DFT results

In experiments on Al2Gd (Fd-3m), the bulk modulus is 80 GPa. Calculations on MgCu2-type Al2Gd with optB86b-vdW yield a bulk modulus of 78 GPa.

In the lab, TbN (Fm-3m) shows a bulk modulus of 176 GPa (high-pressure X-ray powder diffraction to 43 GPa). Calculations on NaCl-type terbium mononitride with MS2 yield a bulk modulus of 174 GPa.

In the lab, BeAl2O4 (Pnma) shows a bulk modulus of 242 GPa. With AFQMC, under hydrostatic pressure, we obtain for chrysoberyl (beryllium aluminum oxide) (on the r2SCAN structure) (remark: in a supercell of 28 atoms, carried to the infinite crystal by the RPA) a bulk modulus of 230 GPa.

Experiment gives CuGaTe2 (I-42d) a bulk modulus of 44 GPa (chalcopyrite). With PBE0, we obtain for chalcopyrite copper gallium telluride (I-42d, #122) a bulk modulus of 53 GPa.

Measurements on V2Ta (Fd-3m) find a bulk modulus of 194 GPa (C15, 298 K). Calculations on C15 Laves phase V2Ta with vdW-DF-cx yield a bulk modulus of 210 GPa.

As measured, MnAl2O4 (Fd-3m) has a bulk modulus of 200 GPa (single crystal, Brillouin scattering). With LAK, we obtain for galaxite (manganese aluminum oxide) a bulk modulus of 199 GPa.

As measured, NiCr2O4 (I41/amd) has a bulk modulus of 183 GPa (powder, 300 K, synchrotron XRD in helium-loaded diamond-anvil cell). Calculations on spinel nickel chromite (Fd-3m, #227) with MS2, Reuss's bound, as under hydrostatic pressure yield a bulk modulus of 176 GPa.

When PbCrO4 (P21/c) is measured, the bulk modulus is 57 GPa (powder, 295 K, X-ray diffraction in a diamond cell). Calculations on monoclinic lead chromate with RPBE, Reuss's bound, as under hydrostatic pressure (remark: it relaxed far from the starting structure) yield a bulk modulus of 16 GPa.

Calculations on Cu2Y (Imma, #74) with DFT-PBEsol yield a bulk modulus of 94 GPa.

As measured, Nb2SnC (P63/mmc) has a bulk modulus of 180 GPa (MAX phase). With BEEF-vdW, we obtain for niobium tin carbide MAX phase a bulk modulus of 158 GPa.

Experimentally, In5CoCe (P4/mmm) has a bulk modulus of 72.8 GPa. Calculations on In5CoCe (P4/mmm, #123) with DFT-PBE yield a bulk modulus of 66 GPa.

When CuFe2S3 (Pnma) is measured, the bulk modulus is 55.3 GPa (cubanite, single crystal, isothermal, pressure derivative assumed 4, static compression). Calculations on cubanite (CuFe2S3) (Pnma) with r2SCANh yield a bulk modulus of 69 GPa.

Experiment gives BeTe (F-43m) a bulk modulus of 66.8 GPa. Calculations on BeTe (F-43m) with SCAN yield a bulk modulus of 59 GPa.

Experiment gives InLi (Fd-3m) a bulk modulus of 39 GPa (NaTl type). Calculations on NaTl-type InLi with DFT-r2SCAN yield a bulk modulus of 37 GPa.

Calculations on RTP (rubidium titanyl phosphate) with PBE+D3 yield a bulk modulus of 83 GPa.

Experimentally, NaSi3BO8 (P-1) has a bulk modulus of 68.7 GPa (triclinic feldspar, B ordered in T1o, high-pressure powder X-ray diffraction). Calculations on reedmergnerite (NaSi3BO8) with HSE06+D3, Reuss's bound, as under hydrostatic pressure yield a bulk modulus of 74 GPa.